Computed values

rhombohedral BiSbSe₃ in R3m was studied in PET-OMAD-S+D3(BJ) (machine-learned potential), where its Hill-averaged shear modulus GH equals 24.97 GPa, its VRH Young's modulus equals 64.10 GPa, its C11 equals 81.50 GPa, its C12 equals 27.22 GPa, its C13 equals 39.30 GPa and its C33 equals 69.98 GPa.

InGa3AlN5 in Imm2 was studied in SevenNet-0 (machine-learned potential), where its Hill-averaged shear modulus GH equals 80.73 GPa, its VRH Young's modulus equals 209.0 GPa, its Poisson's ratio (Voigt–Reuss–Hill average) equals 0.294, its Vickers hardness (empirical model) equals 12.19 GPa, its aggregate compressional wave velocity VP equals 6.975 km/s and its polycrystalline shear wave velocity equals 3.766 km/s.

Within PBE, In5GaAlN7 in R3m is found to have a Hill-averaged shear modulus GH of 59.20 GPa, a VRH Young's modulus of 154.7 GPa, a C11 of 224.1 GPa, a C12 of 90.25 GPa, a C13 of 75.75 GPa and a C33 of 272.8 GPa.

As measured, AlAs (F-43m) has a shear modulus of 42.4 GPa and a Young's modulus of 116 GPa. wurtzite AlAs in P63mc was studied in PET-MAD-S 1.6 (machine-learned potential), where its Hill-averaged shear modulus GH equals 39.75 GPa, its VRH Young's modulus equals 100.1 GPa, its C11 equals 128.8 GPa, its C12 equals 46.61 GPa, its C13 equals 31.11 GPa and its C33 equals 147.6 GPa.

Within GFN1-xTB (tight binding), orthorhombic GeSi₇ in Amm2 is found to have a Hill-averaged shear modulus GH of 45.00 GPa, a VRH Young's modulus of 114.2 GPa, a Poisson's ratio (Voigt–Reuss–Hill average) of 0.269, a Vickers hardness (empirical model) of 6.795 GPa and an aggregate compressional wave velocity VP of 7.536 km/s.

Within MACE-MPA-0 (machine-learned potential), trigonal Cu₂CdSnO₄ in P3̄m1 is found to have a Hill-averaged shear modulus GH of 25.06 GPa, a VRH Young's modulus of 69.35 GPa, a C11 of 130.3 GPa, a C12 of 58.35 GPa, a C13 of 83.01 GPa and a C33 of 235.1 GPa.

Within MACE-MPA-0 (machine-learned potential), tetragonal CrNbN₂ in P4/mmm is found to have a Hill-averaged shear modulus GH of 56.04 GPa, a VRH Young's modulus of 155.3 GPa, a C11 of 306.4 GPa, a C12 of 263.2 GPa, a C13 of 113.5 GPa and a C33 of 452.9 GPa.

orthorhombic KScHf₂O₆ in Amm2 was studied in MACE-MPA-0 (machine-learned potential), where its Hill-averaged shear modulus GH equals 64.10 GPa, its VRH Young's modulus equals 165.7 GPa, its Poisson's ratio (Voigt–Reuss–Hill average) equals 0.293, its aggregate compressional wave velocity VP equals 5.873 km/s, its polycrystalline shear wave velocity equals 3.180 km/s and its Debye temperature derived from elastic moduli equals 437.7 K.

Measurements on AgBr (Fm-3m) find a shear modulus of 8.8 GPa, a Young's modulus of 25.3 GPa, a C11 of 56.3 GPa (cubic, single crystal, 298 K), a C12 of 32.7 GPa (300 K), a C44 of 7.24 GPa (NaCl type, single crystal, 300 K, adiabatic) and a Poisson's ratio of 0.399 (rock salt, single crystal, 300 K, Hill average of measured single-crystal constants, ultrasonic pulse). Within PBEsol, rock-salt silver monobromide in Fm3̄m (initial structure: rock salt) is found to have a Hill-averaged shear modulus GH of 10.58 GPa, a VRH Young's modulus of 29.74 GPa, a C11 of 78.10 GPa, a C12 of 39.67 GPa, a C44 of 6.93 GPa and a Poisson's ratio (Voigt–Reuss–Hill average) of 0.406.

trigonal In₅GaAs₅Sb in P3m1 was studied in r2SCAN, where its Hill-averaged shear modulus GH equals 27.21 GPa, its VRH Young's modulus equals 70.11 GPa, its C11 equals 92.46 GPa, its C12 equals 40.56 GPa, its C13 equals 28.89 GPa and its C33 equals 116.1 GPa.

Within SevenNet-l3i5 (machine-learned potential), tetragonal TiNbCoAl₅ in P4/mmm is found to have a Hill-averaged shear modulus GH of 30.77 GPa, a VRH Young's modulus of 85.26 GPa, a C11 of 157.0 GPa, a C12 of 145.2 GPa, a C13 of 86.74 GPa and a C33 of 170.5 GPa.

Within PET-MAD-S 1.6 (machine-learned potential), Ta4V3C7 in R-3m is found to have a Hill-averaged shear modulus GH of 157.3 GPa, a VRH Young's modulus of 387.7 GPa, a C11 of 446.7 GPa, a C12 of 123.6 GPa, a C13 of 164.6 GPa and a C33 of 372.7 GPa.

tetragonal PdRu in P4/mmm (at the lattice parameters of NiRu) was studied in PET-OMat-S (machine-learned potential), where its Hill-averaged shear modulus GH equals 208.3 GPa, its VRH Young's modulus equals 546.2 GPa, its C11 equals 749.1 GPa, its C12 equals 307.3 GPa, its C13 equals 396.0 GPa and its C33 equals 639.0 GPa.

Experiment gives Ir (Fm-3m) a shear modulus of 200 GPa, a Young's modulus of 530 GPa (fcc, 298 K, annealed), a C11 of 580 GPa (single crystal, 300 K), a C12 of 242 GPa (fcc, 298 K) and a C44 of 256 GPa (single crystal, 300 K). Within SevenNet-0 (machine-learned potential), face-centered cubic iridium is found to have a Hill-averaged shear modulus GH of 64.70 GPa, a VRH Young's modulus of 181.7 GPa, a C11 of 372.4 GPa, a C12 of 289.0 GPa and a C44 of 86.84 GPa.

alpha-copper(I) gallium oxide was studied in PET-MAD-S 1.6 (machine-learned potential), where its Hill-averaged shear modulus GH equals 68.01 GPa, its VRH Young's modulus equals 179.8 GPa, its C11 equals 252.2 GPa, its C12 equals 89.05 GPa, its C13 equals 100.4 GPa and its C33 equals 504.7 GPa.

Sc5Al3N8 in P-6m2 was studied in MACE-MPA-0 (machine-learned potential), where its Hill-averaged shear modulus GH equals 74.48 GPa, its VRH Young's modulus equals 194.9 GPa, its Poisson's ratio (Voigt–Reuss–Hill average) equals 0.309, its aggregate compressional wave velocity VP equals 8.701 km/s, its polycrystalline shear wave velocity equals 4.578 km/s and its Debye temperature derived from elastic moduli equals 662.0 K.